| crystal | symmetry | system | theory | remark | result | experiment |
|---|---|---|---|---|---|---|
| BMg | P6$_{3}$/mmc | - | optB88-vdW | - | formation energy 0.20 eV/atom | - |
| CuTe$_{2}$Zn | P4/mmm | - | DFT-PBEsol | - | volume 21.1 Å³/atom | - |
| antifluorite K$_{2}$S | - | - | PET-OMat-S (machine-learned potential) | - | bulk modulus 20 GPa | - |
| ordered W$_{0.125}$Mo$_{0.875}$N | Cm | - | DFT-PBE | - | volume 10.1 Å³/atom | - |
| Ba$_{2}$NbO$_{6}$Y | Fm$\bar{3}$m | - | PET-OMat-S+D3(BJ) (machine-learned potential) | - | volume 15.3 Å³/atom | volume 14.99 Å³/atom (diffraction) |
| AuCuNiSn | Pmn21 | - | DFT (LDA) | - | volume 14.5 Å³/atom | - |
| In3GaP4 | P-43m | -1.2% uniaxial strain along [110] | PET-OMat-S (machine-learned potential) | - | energy relative to the unstrained cell 1.053 meV/atom; uniaxial stress, positive in tension -1.117 GPa | - |
| Hf$_{2}$Si$_{6}$Ti | C222 | - | PW91 | - | density of states within about 0.2 eV of the Fermi level 0.395 states/eV per atom | - |
| Pb2TaSnO6 | P4/mmm | - | MACE-MPA-0 (machine-learned potential) | - | elastic constant C44 46.41 GPa; Poisson's ratio (Hill average) 0.242; longitudinal speed of sound in a polycrystal 3.959 km/s; transverse speed of sound in a polycrystal 2.311 km/s; elastic Debye temperature 314.6 K | - |
| GeMoSi$_{5}$W$_{2}$ | Cm | +3% uniaxial strain along [001] | SevenNet-0 (machine-learned potential) | - | volume 14.1 Å³/atom | - |
| RuNbSe4 | P-6m2 | - | rev-vdW-DF2 | - | calculated band gap 0.00 eV | - |
| CdHgMg$_{3}$SSe$_{4}$ | Pm | - | HSE06@PBE | - | calculated smallest direct gap 1.550 eV | - |
| Sn3GeO8 | P2 | +2% uniaxial strain along [010], other dimensions held | DFT-PBE | doubtful | hole mass (harmonic mean over directions) 0.624 m_e | - |
| AuCl$_{4}$In | C2/m | - | DFT (LDA) | - | formation energy -0.91 eV/atom | - |
| Nb$_{2}$NiS$_{5}$ | Cmcm | -0.75% biaxial strain in the (010) plane | PBE+D3(BJ) | - | volume 18.5 Å³/atom | - |
| CuPt-ordered GaP$_{0.5}$As$_{0.5}$ | - | -2% uniaxial strain along [11-20] | PBE0@PBE | - | calculated band gap 2.10 eV | unstrained GaP0.5As0.5 (alloy, F-43m): band gap 2.0 eV (300 K) |